[DFT-PBE] monoclinic PbHg3Se2Te2 (Pm): calculated band gap = 0.23 eV
[PBEsol0] tetragonal InAlP2 (P-4m2): calculated band gap = 2.88 eV; vs expt.: In0.5Al0.5P (zincblende random alloy, F-43m): smallest direct gap 2.6 eV (film, low-temperature optical absorption)
[DFT-r2SCAN] hexagonal ScTe (P6_3/mmc), uniaxially strained by +2% along [0001]: calculated band gap = 0.00 eV
[BLYP] ZrSnS4, 2D form: calculated band gap = 0.29 eV
[rSCAN] monoclinic In2AlGaAs4 (Pm), +0.75% isotropic strain within the (010) plane: calculated band gap = 0.25 eV
[GW (G0W0 from PBE)] rock-salt YN (Fm-3m): calculated band gap = 0.69 eV; vs expt.: band gap 1.5 eV
[DFT-HSE06] cubic PbTi2SnO6 (Fm-3m): calculated band gap = 2.26 eV
[PBE0] ReO3-type AlF3: calculated band gap = 10.81 eV; vs expt.: AlF3 (R-3c): band gap 11.0 eV (approximate value)